PBEsol run on CoSb3 skutterudite (remark: without LO-TO splitting) finished: maximum zone-center phonon frequency (no LO-TO splitting) = 275 1/cm; vs measured: highest zone-centre phonon 275 cm⁻¹ (skutterudite, infrared-active Fu mode, far-infrared reflection)
revPBE+D3 run on PbFCl-type BiOBr (remark: without LO-TO splitting) finished: maximum zone-center phonon frequency (no LO-TO splitting) = 450 1/cm
PBEsol run on Sn4As3 in R-3m, No. 166 (remark: without LO-TO splitting) finished: maximum zone-center phonon frequency (no LO-TO splitting) = 165 1/cm; vs measured: Sn4As3 (R3m): highest zone-centre phonon 178 cm⁻¹ (single crystal, polarized Raman)
B3LYP run on Rb2ZrF6 in P-3m1, No. 164 (remark: without LO-TO splitting) finished: maximum zone-center phonon frequency (no LO-TO splitting) = 569 1/cm
HSE06 run on rock-salt CaO (remark: without LO-TO splitting) finished: maximum zone-center phonon frequency (no LO-TO splitting) = 277 1/cm; vs measured: highest zone-centre phonon 311 cm⁻¹
PBEsol, harmonic, on the crystal relaxed again in that run on 2H-WSe2 (remark: without LO-TO splitting) finished: maximum zone-center phonon frequency (no LO-TO splitting) = 306 1/cm; vs measured: highest zone-centre phonon 310 cm⁻¹ (resonant Raman scattering)
LDA run on rutile-type RuO2 (remark: without LO-TO splitting) finished: maximum zone-center phonon frequency (no LO-TO splitting) = 740 1/cm; vs measured: highest zone-centre phonon 716 cm⁻¹ (rutile, single crystal, B2g, highest of Raman-active modes only, Raman scattering)
RPBE run on InSb-I (remark: without LO-TO splitting) finished: maximum zone-center phonon frequency (no LO-TO splitting) = 158 1/cm; vs measured: highest zone-centre phonon 179.6 cm⁻¹ (zincblende, 300 K, polarized micro-Raman)